Simulation summary

Ba3AlO5 in I4/mcm by r²SCAN -> maximum atomic magnetic moment μ_max 0.43 μB, saturation magnetic polarisation Js 0.08 T, abs(P(EF)) 100 %, energy gain of the FM state over the most stable alternative spin configuration 16 meV per magnetic atom
Bi7RhBr8(1 0 -1) surface in P21/c by r2SCAN+rVV10 -> E_surf 0.2 J/m^2
Y4Pd12P(2 1 1) surface in Im-3m by r²SCAN -> E_vac − EF 3.8 eV
rock-salt LaSe in Fm-3m by r²SCAN -> E_form -2.3 eV/atom [measured: formation enthalpy = -405 kJ/mol (cubic, 298 K)]
PdGeSb in Pbca, (001) surface by r²SCAN (remark: on (001), S next to Ge, H to Pd) -> Ea(H2S(g) dissociative adsorption, r2SCAN) 0.16 eV, activation barrier Ea for H2S(ads) dissociation calculated with the r2SCAN functional 0.54 eV, energy of the H2S dissociation transition state with the r2SCAN functional 0.156 eV
NbS3-HP by r2SCAN+rVV10 -> bulk elastic modulus 47 GPa
LiCuAl2Te4 in I-4, neutral V_Cu center by r2SCAN+rVV10 -> net magnetic moment of the vacancy supercell relative to the pristine supercell 0.00 μB
Ca3V2O8 in R-3m by r²SCAN -> bulk elastic modulus 95 GPa [measured: Ca3V2O8 (trigonal whitlockite-related, R3c): bulk modulus = 69 GPa (296 K, high-pressure synchrotron powder XRD)]
Mn2TiO6 in P-31m by HSE06 -> theoretical band-gap energy 3.0 eV
DyTl in Pm-3m by RPA on RPBE's orbitals, for r2SCAN's lowest face -> surface formation energy calculated within the random-phase approximation (RPA) 1.04 J/m^2
Gd4C2Cl5 in Immm by r²SCAN -> E_form -1.9 eV/atom
Ni3B(0 3 1) surface in Pnma, no spin by r²SCAN -> E_surf 2.5 J/m^2